Compound, Space group, System, Functional, Cell volume per atom [Å3/atom], experiment
Mn2Au2O5, R-3m, -, r2SCAN+U, 12.7, -
Y2CuO4, I4/mmm, -, r2SCAN+U, 12.3, -
Cu5AgP2, P31m, -, r2SCAN+rVV10, 13.1, -
iron tetraboride, Pnnm, -, r2SCAN, 7.1, volume 7.28 Å³/atom (diffraction)
La2Fe4AlSi3, Amm2, -, r2SCAN, 17.8, -
beryllium nitride, R-3m, -, r2SCAN, 7.9, Be3N2 (Ia-3): volume 6.75 Å³/atom (diffraction)
Ag3ScZrTe5, P2_1/m, -, r2SCAN+rVV10, 26.6, -
LaThFe4Ge3Si, Amm2, -, r2SCAN, 17.7, -
SrAg2SnO4, P-1, -, r2SCAN, 16.3, -
Ag2Th2N2TeSe, P4mm, -, r2SCAN, 21.1, -
ZnNi3O4, P-3m1, -, r2SCAN+U, 9.3, -
TiSn3Sb5, P4/m, -, r2SCAN+rVV10, 26.7, -
Y6O6Te2ClF, R3m, -, r2SCAN+rVV10, 17.8, -
Sr4BiO7, P2_1, -, r2SCAN, 16.2, -
Na15Zr8O24F, Cm, -, HSE06, 12.7, -
Sr2RuO5, C2/m, -, r2SCAN, 13.2, -
PdScAlTe5, P2/m, -, r2SCAN+rVV10, 30.1, -
CoAlCrO4, Imma, -, r2SCAN+U, 9.9, -
ZrAs2Se5, P-1, -, r2SCAN+rVV10, 26.2, -
BiRuTaO7, P-1, -, r2SCAN+rVV10, 12.6, -
LiBa3RuNb4O15, P-1, -, r2SCAN, 13.1, -
Dy2Pd3Sb4, P4mm, ISPIN = 1, r2SCAN+rVV10, 22.2, -
NbIr2Zn, I4/mmm, -, r2SCAN, 14.8, -
CoMnSe3, C2/m, -, r2SCAN+rVV10, 18.5, -
BaVAg6, C2/m, -, r2SCAN, 21.1, -
NiCoO2, R-3m, -, r2SCAN+U, 9.4, -
CaZn2CoTe4, P3m1, -, r2SCAN, 27.3, -
BaZnPtTe3, Cmc21, -, r2SCAN, 30.2, -
Lu3O4, P-1, -, r2SCAN, 15.1, -
ThNiSn, F-43m, -, r2SCAN, 23.5, volume 23.31 Å³/atom (diffraction)
SrFe4C3, P4/mmm, -, PBEsol, 11.0, -
InWO3, P-1, -, r2SCAN, 16.1, -